orthorhombic SnGe2C3 (space group Imm2, orthorhombic)
functional: rVV10
calculated bandgap: 1.43 eV

trigonal TaMoS3Se (space group P3m1, trigonal)
functional: MACE-MPA-0 (machine-learned potential)
remark: doubtful: it includes the strain energy of another functional's geometry
formation enthalpy: -0.88 eV atom⁻¹

tetragonal CoNiSi4 (space group P4/mmm, tetragonal)
functional: DFT (PBE)
lattice constant a: 3.812 Å
cell parameter along the c axis: 5.367 Å
density ρ: 4.895 g cm⁻³
mean nearest-neighbour (NN) spacing: 2.322 Å
minimum first-shell distance around Ni: 2.344 Å
maximum first-shell bond length around nickel: 2.344 Å

hexagonal MgCo6Ge6 (space group P6/mmm, hexagonal), biaxial ε_∥ = +0.5%, (10-10) plane
functional: SevenNet-l3i5 (machine-learned potential)
volume per atom: 13.3 Å^3/atom
experiment: unstrained MgCo6Ge6 (P6/mmm): volume = 13.27 Å³/atom (diffraction)